DFT results

Cu$_2$BaP$_2$ in I4/mmm; rSCAN (remark: doubtful: it includes the strain energy of another functional's geometry); formation energy: -0.61 eV per atom
Zn4TeSe3 in Pm-3m; PET-OMat-S (machine-learned potential); formation energy: -0.32 eV per atom
Ti$_4$HfS$_3$Se$_7$ in P3m1; LDA (remark: doubtful: it includes the strain energy of another functional's geometry); formation energy: -1.25 eV per atom
BaCO$_3$ (barium carbonate) in Imm2; GGA-PBEsol; formation energy: -2.30 eV per atom; vs measured: BaCO3 (witherite, Pnma): formation enthalpy = -1219 kJ/mol (298 K)
Mg$_2$SCl$_2$ in P-3m1; rev-vdW-DF2; formation energy: -1.89 eV per atom
InGaAlP3 in Cmc21; LDA; formation energy: -0.41 eV per atom
TiAg in P-6m2; GGA-PBEsol; formation energy: 0.02 eV per atom; vs measured: TiAg (P4/nmm): formation enthalpy = -3.199 kJ/mol, or -0.01658 eV/atom (powder, direct synthesis calorimetry)
NiHfSi$_4$ in R-3m; PET-OMat-S (machine-learned potential); formation energy: -0.35 eV per atom
Ca3YLu2Ir6 in Cmmm; BEEF-vdW (remark: doubtful: it includes the strain energy of another functional's geometry); formation energy: -0.55 eV per atom
TiNbSi$_2$ in Pmn2$_1$; HSE (remark: doubtful: it includes the strain energy of another functional's geometry); formation energy: -0.75 eV per atom
NbBaNO$_2$ in P4mm; HSE; formation energy: -2.41 eV per atom
YPt3B in P4mm; PET-OMAD-S (machine-learned potential); formation energy: -0.92 eV per atom